Calculated properties

| Compound | Space group | System | Method | Remark | Result | experiment |
|---|---|---|---|---|---|---|
| NaLiNb2O6 | R3 | - | MACE-MPA-0 (machine-learned potential) | - | volume 12 Å³ per atom | - |
| ordered CdSe0.5Te0.5 | P3m1 | (0001) plane strained biaxially by +3% | bond-order (force field) | - | elastic strain energy 14.06 meV per atom; mean in-plane stress (negative in compression) 2.347 GPa | - |
| O1 S1 Th1 | P4/nmm | - | DFT-PBEsol | - | volume 17 Å³ per atom | volume 17.62 Å³/atom (100 K, diffraction) |
| Al1 Ga4 In1 N6 | P3m1 | - | DFT-PBE | - | unit cell dimension a 3.259 angstrom; c-axis lattice parameter 15.99 angstrom; ρ 5.698 g/cm3; mean nearest-neighbour (NN) spacing 1.967 angstrom | - |
| YBCO (YBa2Cu3O7) | - | +1% uniaxial strain along [100] | DFT-PBEsol | - | volume 13 Å³ per atom | unstrained YBa2Cu3O7 (Pmmm): volume 13.33 Å³/atom (diffraction) |
| YCoTeO6 | P-31c | - | PBE+U | - | unit cell dimension a 5.053 angstrom; c-axis lattice parameter 9.888 angstrom | - |
| hexagonal La2O3 | P-3m1 | -1% uniaxial strain along [0001] | SevenNet-l3i5+D3(BJ) (machine-learned potential) | - | elastic strain energy 0.444 meV per atom; applied uniaxial stress (σ > 0 for tension) -0.873 GPa | - |
| Ge1 Sb2 Se4 | - | 2D form | PBE0@PBE | doubtful | valence band maximum below the vacuum level 5.4 eV | - |
| ordered InSe0.5S0.5 | P-3m1 | - | revPBE+D3(BJ) | - | volume 28 Å³ per atom | - |
| ordered In0.5Ga0.25Al0.25As | Cm | same cell size and shape as In2GaAlP4 | DFT-PBEsol | - | mean nearest-neighbour (NN) spacing 2.408 angstrom; avg. NN distance at the As site (4 neighbors) 2.454 angstrom | - |
| ordered In0.25Al0.75Sb | Pmm2 | (100) plane strained biaxially by -2.25% | GW (G0W0@PBEsol) | - | computed direct gap Eg,dir 1.196 eV | - |
| Ta2O5 | Cmmm | -1.5% biaxial strain in the (001) plane | DFT-PBE | - | d_max from O to its first coordination shell 2.191 angstrom; strain perpendicular to the (001) plane 0.168 % | - |
| Ni | - | - | DFT-PBE | - | total magnetic moment per atom 0.7 μB/atom | saturation moment per atom 0.6 μB (bulk value) |
| WS2 | P63/mmc | +2.4% biaxial strain in the (0001) plane, other dimensions held | PBE+D3(BJ) | - | elastic strain energy 17.68 meV per atom; mean in-plane stress (negative in compression) 6.696 GPa | - |
| Si8 Ta3 Ti1 | C222 | -1.2% [010] uniaxial strain | MACE-MPA-0 (machine-learned potential) | - | volume 14 Å³ per atom | - |
| B2 CoAl | - | - | DFT-PBE | doubtful | density of electronic states g(E) within roughly 0.2 eV on either side of the Fermi level 0.447 states/eV per atom; elastic stiffness constant C11 280.4 GPa; isotropic Poisson ratio (VRH) 0.246; polycrystalline longitudinal sound velocity 7.279 km s⁻¹ | - |
| RuRhAl2 | P4/mmm | -2% uniaxial strain along [110] | DFT-PBE | without LO-TO splitting | highest optical phonon frequency at Γ 371 1/cm | - |
| β-FeSe | P4/nmm | - | rVV10 | not the ground state; doubtful | ρ 5.953 g/cm3; mean nearest-neighbour (NN) spacing 2.323 angstrom; unit cell dimension a 3.692 angstrom; c-axis lattice parameter 5.518 angstrom; avg. NN distance at the Se site (4 neighbors) 2.323 angstrom | density 6.7 g/cm³ (300 K), a = 3.784, c = 5.502 Å (tetragonal PbO-type) |
| Ga1 O3 Sc1 | R3c | +0.8% [11-20] uniaxial strain | DFT-PBE | - | computed electronic band gap 3.5 eV | - |
| Zr2NbN3 | P-6 | - | WC | - | density of electronic states g(E) within roughly 0.2 eV on either side of the Fermi level 0.639 states/eV per atom | - |
| TiNi | P4/nmm | +2% biaxial strain in the (001) plane | optB86b-vdW | - | D(EF) 1.296 states/eV per atom; mean magnitude of the group velocity on the Fermi surface 2.027 10⁵ m/s; elastic strain energy 7.116 meV per atom; mean in-plane stress (negative in compression) 4.163 GPa | - |
| ordered Nb0.25Ta0.75Si | Pmmm | - | PET-OMat-S (machine-learned potential) | - | volume 16 Å³ per atom | - |
| TiZn2 Laves phase | - | biaxially strained by +3% in the (0001) plane, cell otherwise fixed | DFT-PBEsol | - | elastic strain energy 21.04 meV per atom; mean in-plane stress (negative in compression) 7.693 GPa | - |
| In1 Mn1 Pt1 | P63/mmc | - | AM05 | - | density of electronic states g(E) within roughly 0.2 eV on either side of the Fermi level 0.568 states/eV per atom; spin polarization around the Fermi energy -36.49 %; largest on-site spin moment 3.832 μ_B | - |
| 10H-ZnS | P63mc | P63mc starting geometry (form 1) | DFT-r2SCAN | - | computed direct gap Eg,dir 2.734 eV | ZnS (F-43m): band gap 3.7 eV (295 K, optical transmission) |
| Ge1 N2 Zr1 | R-3m | - | MACE-MPA-0 (machine-learned potential) | - | minimum optical phonon frequency ω_min at the Γ point (imaginary modes negative) -258.4 1/cm | - |
| ordered AlAs0.5Sb0.5 | P3m1 | - | GW (G0W0@LDA) | - | computed electronic band gap 0.6 eV | - |
| Ba1 S4 Sc2 Zr1 | C2/m | (001) plane strained biaxially by +0.75% | DFT-PBE | - | volume 23 Å³ per atom | - |
| Ga3AlN4 | Cm | +1% biaxial strain in the (001) plane | GFN1-xTB (tight binding) | - | volume 13 Å³ per atom | - |
| ordered Al0.25In0.75N | Pmm2 | - | PBE+D3(BJ) | - | volume 14 Å³ per atom | - |
| Ca2 F6 Sr1 | P-3m1 | - | DFT-PBEsol | - | directionally averaged hole effective mass (harmonic mean) 2.243 mₑ; arithmetic mean of the Voigt and Reuss shear moduli 37.63 GPa; VRH-averaged elastic modulus E 97.74 GPa; elastic stiffness constant C11 126.4 GPa; elastic stiffness constant C12 55.61 GPa | - |
| tetragonal K2SnCl6 | - | - | PET-OMAD-S (machine-learned potential) | - | formation energy per atom -1.5 eV/atom | K2SnCl6 (Fm-3m): formation enthalpy -1518 kJ/mol (single crystal, 298 K) |